formula  space group  system  theory  V/N [Å3/atom]  measured
ZnTe  F-43m  +1% uniaxial strain along [111]  bond-order (force field)  27  unstrained ZnTe (F-43m): volume 28.08 Å³/atom (diffraction)
Cd4Te3O  P-43m, no. 215  -  PBEsol  29  -
Mg2CdZnO4  P-4m2, no. 115  at a pressure of 4 GPa  vdW-DF3-opt2  13  -
BaLuCu2Ge2  P-3m1, no. 164  -  LDA  20  -